DFT results

Compound; Space group; Case; Functional; Remark; Result; experiment
VMoS4; No. 187; ε_[1-100] = +2%, uniaxial; rev-vdW-DF2; -; mean transverse strain -0.385 %; -
BaSr2Zr3O9; P4/mmm; -; r2SCAN meta-GGA; -; mean electron effective mass 0.52 electron masses; -
Sn3GeSi2N8; Pm; +2% biaxial strain in the (001) plane, other dimensions held; DFT (PBE); -; "energy relative to the unstrained cell 10.23 meV/atom; mean in-plane stress, positive in tension 5.922 GPa"; -
Ni2CoRuSi8; No. 8; ε_[100] = +3%, uniaxial; DFT (PBEsol); -; "lattice constant a 13.14 Å; lattice constant b 3.782 Å; lattice constant c 6.578 Å; density 5.185 g/cm³; mean distance to the nearest neighbour 2.324 Å; shortest distance from Co to its first shell of neighbours 2.296 Å"; -
ordered KCl0.5Br0.5; No. 12; -; DFT (PBEsol); -; "shortest distance from K to its first shell of neighbours 3.140 Å; longest distance from K to its first shell of neighbours 3.258 Å"; -
Mn2Cu3; C2/m; +2% biaxial strain in the (001) plane; DFT (PBEsol); -; "lattice constant a 8.691 Å; lattice constant b 2.661 Å; lattice constant c 6.271 Å; density 8.233 g/cm³; mean distance to the nearest neighbour 2.518 Å; shortest distance from Cu to its first shell of neighbours 2.505 Å"; -
ordered Al0.75In0.25P; No. 38; ε_[100] = +2.25%, uniaxial; DFT (PBE); without LO-TO splitting; highest zone-center phonon frequency 420 cm⁻¹; -
Pb2Cs2Cl3I3; No. 25; -; DFT (PBE); -; volume 45.2 Å³ per atom; -
B20 RuGe; -; -; DFT (PBEsol); -; "lattice constant a 4.828 Å; density 10.25 g/cm³; mean distance to the nearest neighbour 2.446 Å; shortest distance from Ge to its first shell of neighbours 2.446 Å; longest distance from Ge to its first shell of neighbours 3.001 Å"; a = 4.847 Å (X-ray diffraction)
BaGe (barium monogermanide); No. 194; starting prototype: NiAs; DFT (PBE); -; "density of states within about 0.2 eV of the Fermi level 0.975 states/eV per atom; mean Fermi velocity 4.323 10⁵ m/s; energy relative to the Cmcm structure 524.2 meV/atom"; -
Ta3VO10; P-4; -; PET-MAD-S 1.6 (machine-learned potential); -; bulk modulus 59 GPa; -
AuPt3; No. 221; in the unit cell of Fe3Au; DFT (PBEsol); -; "mean distance to the nearest neighbour 2.621 Å; mean distance from the Pt site to its 12 nearest neighbours 2.621 Å"; -
Cd2AsCl; No. 156; at 3 GPa; DFT (PBEsol); -; change in volume -13.30 %; -
PbBr2; Cmce; +1% biaxial strain in the (001) plane; rev-vdW-DF2; -; volume 36.7 Å³ per atom; unstrained PbBr2 (Pnma): volume = 30.34 Å³/atom (diffraction)
ZrAl4MgN6; No. 8; -; PET-OMAD-S (machine-learned potential); -; lowest optical phonon at the zone centre (negative if imaginary) 195.5 cm⁻¹; -
Al2NiCo; No. 123; at 16 GPa; DFT-LDA; without LO-TO splitting; highest zone-center phonon frequency 445 cm⁻¹; -
Al2Ga4P3As3; No. 156; under uniaxial strain of +1% in the [11-20] direction, other dimensions fixed; r2SCAN+D3(BJ); -; mean electron effective mass 0.15 electron masses; -
VNbCP; P-6m2; -; PET-MAD-S 1.6 (machine-learned potential); without LO-TO splitting; highest zone-center phonon frequency 588 cm⁻¹; -
Co3Si2; No. 187; in the unit cell of Ru3Si2; DFT (PBEsol); -; "mean distance to the nearest neighbour 2.440 Å; mean distance from the Co site to its 11 nearest neighbours 2.619 Å"; -
Nb2TaZrN4; No. 156; -; PET-MAD-S 1.6 (machine-learned potential); -; lowest optical phonon at the zone centre (negative if imaginary) 103.5 cm⁻¹; -
ZnMg5S6; No. 12; ε_[100] = +1%, uniaxial; DFT (PBEsol); -; mean electron effective mass 0.38 electron masses; -
SnAuAg2; No. 156; -; DFT (PBEsol); -; formation energy 0.06 eV per atom; -
Cd4HgSe5; I-4; -; DFT (PBEsol); -; bulk modulus 52 GPa; -
CrN (chromium nitride); No. 225; in the unit cell of NbN; MS2; -; net magnetic moment 1.50 μB per atom; -